Computed values

Q: What does r²SCAN+rVV10 give for GaThN (Cmcm)?
A: The formation energy is -1.3 eV per atom.

Task: estimate the r²SCAN+rVV10 result for CrWO6 (P2_1/c, no. 14).
Answer: magnetic moment 0.0 μB per atom

Q: What does HSE06 give for CaMoO4 (I4_1/amd, no. 141)?
A: The theoretical band gap is 5.3 eV.
When CaMoO4 (tetragonal scheelite, I41/a) is measured, the band gap is 4.5 eV (single crystal, optical absorption).

Q: What does PBEsol give for TaZnGa2 (P4/mmm, no. 123)?
A: The volume is 15 Å³ per atom.